{"formula": "RuO2", "sg": "Pa-3", "xc": "PBEsol", "electronic density of states near the Fermi level (within about 0.4 eV) [states/eV per atom]": 0.484, "ΔE relative to the rutile structure [meV/atom]": 44.03}
{"formula": "YScN2", "sg": "I41/amd", "xc": "PET-OMAD-S (machine-learned potential)", "lowest optical phonon frequency at Γ (imaginary shown as negative) [cm^-1]": 105.6}
{"formula": "Hf3ZrO8", "sg": "I-42m", "xc": "GLLB-SC", "theoretical energy band gap [eV]": 7.67}
{"formula": "Ga2CoTa3C", "sg": "Fd-3m", "xc": "PBE", "V/N [Å³/atom]": 13.9}
{"formula": "Ti2PbSrO6", "sg": "Pmm2", "xc": "PBE", "remark": "doubtful: it includes the strain energy of another functional's geometry", "heat of formation [eV/atom]": -2.71}
{"formula": "TlAlAs2", "sg": "P4/mmm", "case": "at 3 GPa", "xc": "PET-MAD-S 1.6 (machine-learned potential)", "lowest optical phonon frequency at Γ (imaginary shown as negative) [cm^-1]": 40.47}
{"formula": "Cd2SeTe", "sg": "R3m", "case": "+1% biaxial strain in the (0001) plane", "xc": "revPBE+D3(BJ)", "strain-induced change in total energy [meV/atom]": 1.443, "mean in-plane stress σ_∥ (positive = tensile) [GPa]": 0.713}
{"formula": "trimanganese tellurate", "sg": "R-3", "case": "+2% biaxial strain parallel to (0001)", "xc": "LDA+U", "remark": "not the ground state", "largest on-site spin moment [μB]": 4.506}
{"formula": "TaNb2N3", "sg": "Immm", "xc": "MACE-MPA-0 (machine-learned potential)", "V/N [Å³/atom]": 11.2}
{"formula": "NaBH8O7", "sg": "P-1", "case": "-1% biaxial strain parallel to (001)", "xc": "PBE+D3(BJ)", "V/N [Å³/atom]": 8.3, "experiment": "unstrained NaBH8O7 (P-1): volume 8.69 Å³/atom (diffraction)"}
{"formula": "rubidium triiodoplumbate", "sg": "Pm-3m", "case": "at 2 GPa", "xc": "HSE06@PBE", "theoretical energy band gap [eV]": 0.87}
{"formula": "3R-MoS2", "sg": "R3m", "case": "+1.5% shear strain between [0001] and [11-20]", "xc": "PBE+D3(BJ)", "average nearest-neighbor distance [angstrom]": 2.398, "smallest first-neighbour distance of molybdenum [angstrom]": 2.398, "longest Mo bond length in the first coordination shell [angstrom]": 2.401}
{"formula": "D019 Ti3Ga", "sg": "P63/mmc", "case": "+1.5% biaxial strain in the (0001) plane", "xc": "r2SCAN", "remark": "without LO-TO splitting", "top zone-centre optical mode [cm^-1]": 284}
{"formula": "Sc5Al2P7", "sg": "C2/m", "case": "+1% biaxial strain in the (010) plane", "xc": "PBEsol", "electronic density of states near the Fermi level (within about 0.4 eV) [states/eV per atom]": 0.172, "strain-induced change in total energy [meV/atom]": 2.527, "mean in-plane stress σ_∥ (positive = tensile) [GPa]": 2.340}
{"formula": "TiBi2MgO6", "sg": "R3", "xc": "LDA", "unit cell dimension a [angstrom]": 5.523, "cell parameter along the c axis [angstrom]": 13.64, "density ρ [g cm⁻³]": 8.104, "average nearest-neighbor distance [angstrom]": 2.020}
{"formula": "copper antimony diselenide", "sg": "R3m", "case": "at 2 GPa", "xc": "RPBE", "electronic density of states near the Fermi level (within about 0.2 eV) [states/eV per atom]": 0.456, "average v_F [10⁵ m/s]": 3.990}